Simulation summary

Q: What does HSE06@PBE give for the (100) surface of Cd2ZnSSe2 (space group I-4m2) (4.2 Å film)?
A: The calculated smallest direct gap is 2.864 eV.

Task: estimate the PBE result for the (11-20) surface of SrGaSiH (space group P3m1) (6.3 Å film).
Answer: calculated smallest direct gap 0.667 eV

Q: What does PBEsol give for Cd3S2Se(11-20) (space group P-3m1) (film thickness 7.7 Å)?
A: The calculated smallest direct gap is 0.185 eV.

Task: estimate the GLLB-SC result for pyrite-type ZnSe2.
Answer: calculated smallest direct gap 1.612 eV

Measurements on SiO2 (P42/mnm) find an optical gap of 8.75 eV (single crystal, 290 K, optical absorption threshold).
Task: estimate the HSE06@PBE result for α-quartz SiO2.
Answer: calculated smallest direct gap 7.834 eV

Q: What does LAK give for ordered Sc0.5Ga0.5N(11-20) (space group P3m1) (film thickness 6.7 Å)?
A: The calculated smallest direct gap is 2.337 eV.

Task: estimate the HSE06@PBE result for a two-dimensional (2D) nanosheet of Sb2Te3 (space group Pnma) (1L nanosheet).
Answer: calculated smallest direct gap 1.212 eV

Q: What does HSE06@PBE give for ZnSiN2 (space group P3m1)?
A: The calculated smallest direct gap is 2.232 eV.

Q: What does HSE06@PBE give for a sheet of B2CSe (space group R3m) (1 layer)?
A: The calculated smallest direct gap is 3.482 eV.

Experiment gives bulk CuInSe2 (chalcopyrite, I-42d) a band gap of 1.02 eV.
Q: What does PW91 give for chalcopyrite CuInSe2(110) (space group I-42d) (film thickness 6.2 Å)?
A: The calculated smallest direct gap is 0.988 eV.

Experimentally, bulk LaAlO3 (perovskite, R-3c) has a band gap of 5.6 eV.
Task: estimate the PBE+D3 result for rhombohedral LaAlO3(11-20) (space group R-3c) (film thickness 8.0 Å).
Answer: calculated smallest direct gap 3.804 eV

Task: estimate the HSE06 result for CaMgTe2(11-20) (space group P3m1) (film thickness 7.1 Å).
Answer: calculated smallest direct gap 3.261 eV

As measured, bulk ZrO2 (monoclinic, P21/c) has a smallest direct gap of 5.3 eV (electron energy loss spectroscopy).
Task: estimate the HSE06@PBE result for anatase-type ZrO2(001) (film thickness 5.4 Å).
Answer: calculated smallest direct gap 5.639 eV

Experiment gives BP (F-43m) a smallest direct gap of 4.25 eV (film, photo- and electroreflectance).
Q: What does HSE06@PBE give for the (110) surface of zinc-blende BP (space group F-43m) (9.6 Å film)?
A: The calculated smallest direct gap is 2.387 eV.

Task: estimate the PW91 result for a thin (11-20)-oriented layer of MgSe (thickness t ≈ 8 Å).
Answer: calculated smallest direct gap 2.869 eV

Task: estimate the HSE06@PBE result for InAl2P3 (space group Cmc21).
Answer: calculated smallest direct gap 2.650 eV